DFT-PBE predicts that a (100) film of WMoSi4 (about 8 Å thick ({001} on the underlying tetragonal axes), with As for the outermost Si) has a DOS within ~0.2 eV of E_F of 0.741 states/eV per atom.
DFT-PBE gives the (11-20) surface of SnSi2 (space group P3m1) (6.2 Å film, hydrogen-capped) (remark: doubtful: it includes the strain energy of another functional's geometry) a surface energy referenced to the bulk and molecular H2 of 0.064 J/m².
DFT (r2SCAN) predicts that the (001) surface of MgHg2 (space group C2/m) (13.5 Å film) has a DOS within ~0.2 eV of E_F of 0.338 states/eV per atom.
MACE-MPA-0 (machine-learned potential) gives Al10CuLiO16 (space group P2/m) a ΔH_f of -2.92 eV per atom.
PET-OMat-S (machine-learned potential) predicts that TiWGe2Si2 (space group F222) has a volume of 14.7 Å³/atom.
PET-MAD-S 1.6 (machine-learned potential) predicts that NbP (space group I41md) has an incompressibility of 169 GPa. As measured, it has a bulk modulus of 207 GPa (synchrotron XRD in a diamond anvil cell).
PET-OMat-S+D3(BJ) (machine-learned potential) gives Li incorporated on the Zn sublattice (Li_Zn) (site 2 of 5) in MgS3Te3Zn5 (space group Pm) (1 in 10) a substitutional energy of -0.42 eV.
hybrid DFT (HSE06) gives a sheet of 1T-HfS2 (4 layers) an ionization energy of 6.86 eV.
DFT-PBEsol gives MgCu2-type HfMo2 a unit-cell parameter a of 7.495 Å. As measured, it has a = 7.545 Å (diffraction).
DFT-PBE gives dolomite-type B2BaO6Ti (space group R-3) a ΔH_f of -2.82 eV per atom.
r2SCAN+D3(BJ)-ATM gives the (010) surface of InGaN2 (space group Cm) (6.7 Å film) an electron affinity (EA) of 4.48 eV.
SCAN predicts that Si incorporated on the B sublattice (Si_B) in AlBSb2 (space group P-4m2) (1 in 8) (remark: doubtful: it includes the strain energy of another functional's geometry) has a substitutional energy of -0.26 eV.